Within SevenNet-l3i5 (machine-learned potential), HfSiC2 [P63mc] is found to have a heat of formation of -0.03 eV atom⁻¹. GeWO5 [#107] (on the lattice of SnWO5) was studied in DFT (PBEsol), where its average nearest-neighbor distance ⟨dNN⟩ equals 1.893 angstrom and its avg. NN distance at the Ge site (5 neighbors) equals 1.930 angstrom. CdMgTe2 [#160] (-1% biaxial strain in the (0001) plane) was studied in DFT (PBEsol), where its theoretical Eg equals 1.29 eV. RuCePO [#129] (at 10 GPa) was studied in DFT (PBE) (remark: doubtful: the run may have ended in a false, metastable or unconverged electronic or spin state), where its magnetic moment per atom equals 0.00 μB per atom. When RuCePO (tetragonal ZrCuSiAs type, P4/nmm) at ambient pressure is measured, the saturation moment per atom is 0.1075 μB (single crystal, along c, 2 K, SQUID magnetization). BiNaK2F6 [#123] (at 6 GPa) was studied in HSE06@PBE, where its theoretical Eg equals 4.27 eV. RuCoGeSi [#99] was studied in DFT-LDA, where its average volume per atom equals 12.5 Å³ per atom. Co3Au3Sn2 [P-6m2] (+1.5% biaxial strain in the (0001) plane) was studied in DFT (PBEsol), where its N(E) within ~0.2 eV of EF equals 1.092 states/eV per atom, its electron spin polarization in an energy window around EF equals -58.28 %, its largest single-site spin moment (m_max) equals 1.128 μ_B, its E_strain equals 2.821 meV/atom and its mean in-plane normal stress in the tension-positive convention equals 1.980 GPa. Within revPBE, Al2Ag2Sr [#139] (on the lattice of SrAg2Sn2) is found to have a N(E) within ~0.2 eV of EF of 0.661 states/eV per atom. W4Mo2Ir3Ag3 [Pm] (-1% biaxial strain in the (001) plane) was studied in DFT (r2SCAN), where its N(E) within ~0.4 eV of EF equals 0.599 states/eV per atom, its E_strain equals 5.191 meV/atom and its mean in-plane normal stress in the tension-positive convention equals -5.249 GPa. V3TiO8 [#10] (at 15 GPa) was studied in DFT (r2SCAN), where its magnetic moment per atom equals 0.25 μB per atom. Within PET-MAD-S 1.6 (machine-learned potential), HgCdSSe [#160] (remark: without LO-TO splitting) is found to have an ω_max(Γ) of 242 cm⁻¹. PbGe2SnTe5 [P3m1] was studied in rev-vdW-DF2, where its lattice parameter a equals 4.275 angstrom, its length of lattice vector c equals 17.22 angstrom, its crystal density equals 6.760 g/cc, its average nearest-neighbor distance ⟨dNN⟩ equals 2.968 angstrom, its shortest Pb–X distance (X in the first shell) equals 3.036 angstrom and its first-shell Pb bond distance (max.) equals 3.036 angstrom. Within DFT (r2SCAN), Pb2HfTiO6 [P4mm] is found to have a theoretical Eg of 2.85 eV. Within DFT (PBE), Fe [#225] (+4.5% biaxial strain in the (110) plane, other dimensions held) (remark: doubtful) is found to have an E_strain of 14.93 meV/atom and a mean in-plane normal stress in the tension-positive convention of -7.927 GPa. rock-salt ZnO [#225] was studied in DFT-LDA, where its highest Gamma-point phonon wavenumber of the calculated cell equals 546.7 cm⁻¹. Within PET-MAD-S 1.6 (machine-learned potential), Li8GeO6 [#185] is found to have a Hill-averaged shear modulus GH of 56.36 GPa, an isotropic Young's modulus in the Voigt–Reuss–Hill (VRH) scheme of 137.4 GPa, a C11 of 153.4 GPa, a C12 of 47.07 GPa, a C13 of 46.43 GPa and a C33 of 146.6 GPa. PbS [#186] was studied in DFT (PBEsol) (remark: doubtful: it includes the strain energy of another functional's geometry), where its heat of formation equals -0.50 eV atom⁻¹. In the lab, PbS (Fm-3m) shows a formation enthalpy of -100 kJ/mol (298 K). HfO2 [P-3m1] (+1.8% shear strain between [11-20] and [0001]) was studied in PBE+D3(BJ) (remark: without LO-TO splitting), where its ω_max(Γ) equals 556 cm⁻¹. When unstrained HfO2 (P21/c) is measured, the highest zone-centre phonon is 773 cm⁻¹ (Raman scattering). Within DFT-LDA, CuPt-ordered Ga2AsSb [#160] (remark: doubtful) is found to have a N(E) within ~0.2 eV of EF of 0.030 states/eV per atom. Within DFT (PBE), TiCaO3 [#99] is found to have a ⟨ε∞⟩ of 5.531, a directionally averaged long-wavelength refractive index of 2.352 and a Δn (ne − no) of -0.110. In the lab, TiCaO3 (Pnma) shows an electronic permittivity of 6 (from n squared) and a refractive index of 2.4 (single crystal, at 589 nm). In the lab, TiCaO3 (perovskite, orthorhombic, Pnma) shows a size of the birefringence of 0.002 (single crystal, at 589 nm). Within RPBE, TaSiC2 [Pm] (+2% biaxial strain in the (001) plane) is found to have a N(E) within ~0.4 eV of EF of 0.274 states/eV per atom. hexagonal close-packed Rh was studied in DFT (PBEsol), where its N(E) within ~0.2 eV of EF equals 1.715 states/eV per atom. Within PET-MAD-S 1.6 (machine-learned potential), ZnSiN2 [#160] is found to have a C44 of 82.55 GPa. InGaAl2N4 [P3m1] (-0.5% uniaxial strain along [1-100]) was studied in DFT (PBEsol), where its average transverse strain equals 0.127 %. Within DFT (PBE), NiFeMn2 [#10] (-1.6% biaxial strain in the (001) plane) (remark: doubtful) is found to have an average volume per atom of 11.0 Å³ per atom. Within DFT-LDA, a 2D sheet of TlI (+3% biaxial strain in its plane) is found to have a lowest zone-centre optic mode frequency (negative when imaginary) of 19.35 cm⁻¹. Within revPBE, NbTaS5 [#107] is found to have an average volume per atom of 34.8 Å³ per atom. perovskite RbMnF3 [Pm-3m] was studied in PBEsol0 (remark: not the ground state), where its largest single-site spin moment (m_max) equals 4.656 μ_B. Within PBE+rVV10L, Hf2SrBaO6 [#25] (+3% biaxial strain in the (100) plane) (remark: doubtful) is found to have a hole effective mass mh* harmonically averaged over directions of 1.686 m0. Within SevenNet-0 (machine-learned potential), RhHfSi [#189] is found to have a Hill-averaged shear modulus GH of 43.34 GPa, an isotropic Young's modulus in the Voigt–Reuss–Hill (VRH) scheme of 120.4 GPa, a C11 of 231.0 GPa, a C12 of 147.5 GPa, a C13 of 163.6 GPa and a C33 of 214.1 GPa. Within DFT (PBE), MgZnO2 [Cmmm] (-1.6% biaxial strain in the (001) plane) (remark: without LO-TO splitting) is found to have an ω_max(Γ) of 582 cm⁻¹. Within r²SCAN+rVV10, MoWS4 [#12] (at 3 GPa) (remark: doubtful) is found to have an electron effective mass of 0.51 m0.